Computed values

Ti7Sn16OsO48 [Cmmm, no. 65] by HSE (remark: the magnetic order is undecided) => magnetic moment 0.03 μB per atom
HfZrC [F-43m, no. 216] by the RPA on formation and cohesion (on r2SCAN's orbitals) (remark: from hcp Zr) => formation energy by the RPA -0.73 eV per atom
Mg3Ru2 [P4/mbm, no. 127] by r²SCAN => shear modulus 43 GPa, Young's modulus 112 GPa
(100) NaPaPd6 surface [P4/mmm, no. 123] by r²SCAN => work function 3.38 eV
(111) K10Na8Ge16O surface [P1, no. 1] by r²SCAN (remark: perhaps lowered by a distortion) => surface energy 0.32 J/m²
Zn2Ti3Se2S6 [P4332, no. 212] by r2SCAN+rVV10 => calculated band gap 0.07 eV
Sc2ZrRu2Zn2 [I4/mmm] by GGA-PBEsol => magnetic moment 0.00 μB per atom
CsHfSbTe [R3m, no. 160] by r2SCAN+rVV10 => volume 34.4 Å³ per atom
Tm2ZrS5 [Pnma, no. 62] by r2SCAN+rVV10 (remark: 4f levels left out) => calculated band gap 1.58 eV
CuPtTe [P-3m1, no. 164] by r2SCAN+D4 => shear modulus 37 GPa, Young's modulus 95 GPa
In6W2TeO18 [P321], (10-11) surface by r²SCAN (remark: may be polar) => surface energy 1.42 J/m²
Re7NiSi8 [R3] by r²SCAN => density 12.34 g/cm³, energy above competing phases 75 meV/atom, cohesive energy 6.22 eV/atom, states at Fermi level 0.49 per eV per atom
tungsten sulfide selenide [Pnnm, no. 58] by r2SCAN+rVV10 => density 8.40 g/cm³, energy above competing phases -1 meV/atom, cohesive energy 5.49 eV/atom
orthorhombic chromium monoboride by r²SCAN => largest atomic moment 0.59 μB, magnetisation 0.00 T, size of the spin polarisation at Fermi level 0.00 %, lead of parallel spins over the best other order -8 meV per magnetic atom
ScTi2W2NiCu3 [I4mm, no. 107] by r²SCAN => spin polarisation of the current, negative for the minority spin 0.00 %, lowest plasma frequency of any direction 2.28 eV, highest plasma frequency of any direction 4.03 eV, resistivity times mean free path 14.2 10⁻¹⁶ Ω m², resistivity times mean free path, along the best axis 11.2 10⁻¹⁶ Ω m², resistivity times mean free path, along the worst axis 30.5 10⁻¹⁶ Ω m²
Hf12Al4C9 [P-31m, no. 162] by r²SCAN => magnetic moment 0.00 μB per atom
Li2In3Zr10N15 [C2] by r²SCAN => magnetic moment 0.00 μB per atom
fluorite-type copper dialuminide by r²SCAN => volume 15.7 Å³ per atom; vs observed: CuAl2 (I4/mcm): volume 14.96 Å³/atom (diffraction)
SrSiO2(OH)2 [P212121] by r²SCAN => volume 10.9 Å³ per atom
(001) V4Ni12Cu3Zn surface [P4mm, no. 99] by r²SCAN => surface energy 1.57 J/m²
K2ZnZrSe3S [Cm, no. 8] by r²SCAN => bulk modulus 39 GPa
chalcopyrite magnesium silicon diphosphide by DD-r2SCANH => excess of the least direct gap over the band gap by DD-r2SCANH 0.00 eV
Mg26ZnS27 [F-43m, no. 216] by r²SCAN => hole self-trapping energy 0.22 eV, depth of the self-trapped hole's level 0.92 eV
YAlH6 [R-3m, no. 166], He_i by r²SCAN => binding energy of one added He atom -1.74 eV, volume that one added He atom takes up 10.8 Å³, change of the cell's net moment with one He atom added 0.00 μB